Co4HfZrSi4 (space group P4/mmm), germanium substitutional on silicon (GeSi) (site 2 of 2), 25% Ge
functional: DFT (r2SCAN)
lattice constant a: 3.725 Å
lattice constant c: 9.676 Å
mean distance from the doped site to its 5 nearest neighbours: 2.305 Å
change in volume per atom: 2.006 %

TiCoNi2Al2 (space group P3m1)
functional: DFT-PBE
lattice constant a: 4.110 Å
lattice constant c: 5.101 Å
density: 6.190 g/cm³
mean distance to the nearest neighbour: 2.509 Å
shortest distance between two atoms: 2.499 Å

InGaAsSb (space group R3m)
functional: DFT (LDA)
lattice constant a: 4.268 Å
lattice constant c: 21.16 Å
density: 5.688 g/cm³
mean distance to the nearest neighbour: 2.585 Å
shortest distance between two atoms: 2.557 Å

GeSi3O8 (space group Immm), silver substitutional on silicon (AgSi) (site 1 of 2), 1 in 9
functional: DFT-PBEsol
lattice constant a: 5.537 Å
lattice constant b: 6.080 Å
lattice constant c: 6.072 Å
mean distance from the doped site to its 6 nearest neighbours: 1.987 Å
change in volume per atom: 3.914 %

Mg6CuSn (space group Amm2), indium substitutional on magnesium (InMg) (site 1 of 4), 16.7% In
functional: DFT-PBE
lattice constant a: 5.181 Å
lattice constant b: 6.120 Å
lattice constant c: 10.94 Å
mean distance from the doped site to its 12 nearest neighbours: 3.149 Å

Hf3Zr2N5 (space group R-3m)
functional: DFT-PBE
lattice constant a: 3.224 Å
lattice constant c: 39.49 Å

V2RhCoGe2 (space group Pmn21)
functional: DFT-PBEsol
lattice constant a: 3.716 Å
lattice constant b: 6.032 Å
lattice constant c: 7.098 Å
density: 8.537 g/cm³
mean distance to the nearest neighbour: 2.404 Å
shortest distance between two atoms: 2.333 Å

Y2NP (space group R-3m)
functional: DFT-PBEsol
lattice constant a: 3.653 Å
lattice constant c: 18.51 Å

InBr (space group Cmcm)
functional: rev-vdW-DF2
lattice constant a: 4.510 Å
lattice constant b: 12.34 Å
lattice constant c: 4.629 Å
density: 5.020 g/cm³
mean distance to the nearest neighbour: 3.034 Å
mean spacing of the layers: 6.170 Å
experiment: a = 4.46, b = 12.39, c = 4.73 Å (diffraction, on the paper's own axes), density = 4.96 g/cm³ (orthorhombic, 298 K)

Mg5S4Te (space group R-3m)
functional: DFT-PBEsol
lattice constant a: 3.767 Å
lattice constant c: 46.23 Å

NaCl-type PaN, tantalum substitutional on protactinium (TaPa), 1 in 27
functional: DFT (r2SCAN)
lattice constant a: 4.923 Å
mean distance from the doped site to its 6 nearest neighbours: 2.285 Å
change in volume per atom: -1.326 %

cristobalite-type BPO4 (space group I-4), Sn substituting for P, 1 in 5
functional: DFT (r2SCAN)
lattice constant a: 4.441 Å
lattice constant c: 6.793 Å
mean distance from the doped site to its 4 nearest neighbours: 1.936 Å
change in volume per atom: 6.103 %

TaMnFe4 (space group P63mc), hafnium substitutional on tantalum (HfTa), 16.7% Hf
functional: DFT-PBEsol
lattice constant a: 4.668 Å
lattice constant c: 7.585 Å
mean distance from the doped site to its 16 nearest neighbours: 2.780 Å
change in volume per atom: 0.662 %

GdYSb2 (space group R-3m), zirconium substitutional on gadolinium (ZrGd), 1 in 7
functional: DFT-PBE
lattice constant a: 4.386 Å
lattice constant c: 21.47 Å
mean distance from the doped site to its 6 nearest neighbours: 3.005 Å
change in volume per atom: -1.711 %

ilmenite-type ZnTiO3 (space group R-3), bismuth substitutional on titanium (BiTi), 1 in 8
functional: DFT-PBE
lattice constant a: 5.192 Å
lattice constant c: 14.14 Å
mean distance from the doped site to its 6 nearest neighbours: 2.247 Å
change in volume per atom: 3.321 %

Ru4PdNi3Si4 (space group Pm)
functional: DFT (r2SCAN)
lattice constant a: 5.236 Å
lattice constant b: 3.931 Å
lattice constant c: 7.246 Å

K2TaSbO6 (space group P4/mmm), N substituting for O (next to 2 Ta), 3.33% N
functional: DFT (r2SCAN)
lattice constant a: 3.990 Å
lattice constant c: 7.934 Å
mean distance from the doped site to its 2 nearest neighbours: 2.030 Å
change in volume per atom: 0.537 %

Bi2InSbTe6, Pb substituting for Bi (site 1 of 2) in a sheet, 1 in 4
functional: DFT (r2SCAN)
lattice constant a: 4.343 Å
lattice constant b: 7.583 Å
height between the outermost atoms: 7.380 Å
mean distance from the doped site to its 6 nearest neighbours: 3.174 Å
change in area per atom: 0.454 %

Ga2AlSb3 (space group Cm), tellurium substitutional on antimony (TeSb) (site 3 of 6), 8.33% Te
functional: DFT (r2SCAN)
lattice constant a: 22.61 Å
lattice constant b: 4.370 Å
lattice constant c: 7.605 Å
mean distance from the doped site to its 4 nearest neighbours: 2.774 Å
change in volume per atom: 1.557 %

TaWMo2S8 (space group P3m1), antimony substitutional on sulfur (SbS) (site 4 of 8), 4.17% Sb
functional: r2SCAN+D3(BJ)
lattice constant a: 3.193 Å
lattice constant c: 25.16 Å
mean distance from the doped site to its 3 nearest neighbours: 2.921 Å
change in volume per atom: 1.390 %

CdSe, (10-10)-oriented slab, about 8 Å thick
functional: DFT-PBE
lattice constant a: 4.374 Å
lattice constant b: 7.142 Å
mean distance to the nearest neighbour: 2.602 Å
height between the outermost atoms: 5.591 Å

CdGe2I6 (space group P-3m1)
functional: rev-vdW-DF2
lattice constant a: 4.245 Å
lattice constant c: 20.70 Å

Fe2Pt3Ni3 (space group P4mm), copper substitutional on nickel (CuNi) (next to 4 Fe, 4 Ni and 4 Pt), 8.33% Cu
functional: DFT-PBE
lattice constant a: 3.805 Å
lattice constant c: 7.293 Å
mean distance from the doped site to its 12 nearest neighbours: 2.635 Å
change in volume per atom: 0.300 %

Sn4GeS5Se5 (space group P3m1)
functional: PBE+D3(BJ)
lattice constant a: 3.705 Å
lattice constant c: 29.29 Å

TiMoN2 (space group P-6m2), under +0.8% of biaxial strain in the (0001) plane
functional: DFT-PBE
lattice constant a: 2.889 Å
lattice constant c: 5.567 Å

rock-salt GaN (space group Fm-3m)
functional: DFT-PBE
lattice constant a: 4.273 Å

Fe2As (space group P4/nmm), platinum substitutional on iron (PtFe) (12-fold site), 1 in 16
functional: DFT (r2SCAN)
lattice constant a: 3.850 Å
lattice constant c: 5.785 Å
mean distance from the doped site to its 12 nearest neighbours: 2.662 Å
change in volume per atom: 2.137 %

VOCl (space group Pmmn)
functional: PBE+D3(BJ)
lattice constant a: 3.324 Å
lattice constant b: 3.742 Å
lattice constant c: 7.788 Å
density: 3.510 g/cm³
mean distance to the nearest neighbour: 2.079 Å
mean spacing of the layers: 7.788 Å
experiment: a = 3.77, b = 3.297, c = 7.907 Å (orthorhombic Pmmn, paramagnetic, 150 K, neutron powder diffraction, on the paper's own axes), density = 3.45 g/cm³ (TiOCl type, single crystal, calculated from lattice constants, X-ray)

NbSiC2 (space group P3m1), gallium substitutional on silicon (GaSi) (site 2 of 4), 25% Ga
functional: DFT-PBEsol
lattice constant a: 3.236 Å

Ga5P2As3 (space group R3m)
functional: DFT-PBEsol
lattice constant a: 3.939 Å
lattice constant c: 48.24 Å
density: 4.883 g/cm³
mean distance to the nearest neighbour: 2.396 Å
shortest distance between two atoms: 2.356 Å

W12PS11Se12, two-dimensional (2D) nanosheet
functional: DFT-PBE
lattice constant a: 11.30 Å
height between the outermost atoms: 3.250 Å

HfTa2C3 (space group I4/mmm)
functional: DFT (r2SCAN)
lattice constant a: 3.195 Å
lattice constant c: 13.54 Å